First-principles data

compound; symmetry; theory; remark; result; experiment
Ca9Cd2CoZr12O36; P1; r2SCAN; the magnetic order is undecided; "max. atomic moment 2.59 Bohr magnetons; μ0M 0.04 T; energy by which FM order is favored over the best competing order 0.0 meV per magnetic atom"; -
La4FeGa3O12; P-1; r2SCAN; -; "max. atomic moment 3.89 Bohr magnetons; μ0M 0.00 T; energy by which FM order is favored over the best competing order -17 meV per magnetic atom"; -
SrPd7BrF15; R3; r²SCAN0; the magnetic order is undecided; "max. atomic moment 1.52 Bohr magnetons; μ0M 0.07 T; energy by which FM order is favored over the best competing order -32 meV per magnetic atom"; -
Na15W4O20; P-1; r²SCAN+U; the magnetic order is undecided; "max. atomic moment 0.61 Bohr magnetons; μ0M 0.02 T; energy by which FM order is favored over the best competing order 0.0 meV per magnetic atom"; -
PdTi16V7O40; P-1; HSE06; the magnetic order is undecided; "max. atomic moment 2.10 Bohr magnetons; μ0M 0.12 T; energy by which FM order is favored over the best competing order -9 meV per magnetic atom"; -
copper metavanadate; P-1; r²SCAN+U+rVV10; -; "max. atomic moment 0.71 Bohr magnetons; μ0M 0.00 T; energy by which FM order is favored over the best competing order -4 meV per magnetic atom"; CuV2O6 (triclinic, P-1): ordered moment = 0.72 μB (for Cu, 0 K, powder neutron diffraction with NMR extrapolation)
Fe2CoNiSb8; P-1; r2SCAN; -; "max. atomic moment 1.56 Bohr magnetons; μ0M 0.01 T; modulus of the electron spin polarization P(EF) 18 %; energy by which FM order is favored over the best competing order -25 meV per magnetic atom"; -
Ta2N3; Ia-3; r2SCAN; the magnetic order is undecided; "max. atomic moment 0.12 Bohr magnetons; μ0M 0.06 T; modulus of the electron spin polarization P(EF) 13 %"; -
Ni5ZnTe2; I4/mmm; r2SCAN; the magnetic order is undecided; "max. atomic moment 0.19 Bohr magnetons; μ0M 0.00 T; modulus of the electron spin polarization P(EF) 0.00 %; energy by which FM order is favored over the best competing order 0.0 meV per magnetic atom"; -
Y5IrSn3; P63/mcm; r2SCAN; the magnetic order is undecided; "max. atomic moment 0.09 Bohr magnetons; μ0M 0.00 T; modulus of the electron spin polarization P(EF) 9 %"; -
Cu2ReCl6; P21/c; r²SCAN+rVV10; -; "max. atomic moment 1.72 Bohr magnetons; μ0M 0.00 T; energy by which FM order is favored over the best competing order -20.8 meV per magnetic atom"; -
NiGe2F6; Pa-3; r²SCAN+U; -; "max. atomic moment 1.76 Bohr magnetons; μ0M 0.00 T; energy by which FM order is favored over the best competing order -1 meV per magnetic atom"; -
CsCr6Ge5Te18; P-3m1; r²SCAN+rVV10; the magnetic order is undecided; "max. atomic moment 3.11 Bohr magnetons; μ0M 0.00 T; modulus of the electron spin polarization P(EF) 0.00 %; energy by which FM order is favored over the best competing order -3 meV per magnetic atom"; -
MnAl2Ge; Cmcm; r2SCAN; -; "max. atomic moment 1.91 Bohr magnetons; μ0M 0.00 T; modulus of the electron spin polarization P(EF) 0.00 %; energy by which FM order is favored over the best competing order -146 meV per magnetic atom"; -
CoTcN2; P-6m2; r2SCAN; the magnetic order is undecided; "max. atomic moment 1.21 Bohr magnetons; μ0M 0.00 T"; -
Ti2V2Mn3Co; R-3m; r2SCAN; -; "max. atomic moment 2.96 Bohr magnetons; μ0M 0.36 T; modulus of the electron spin polarization P(EF) 7 %; energy by which FM order is favored over the best competing order -51 meV per magnetic atom"; -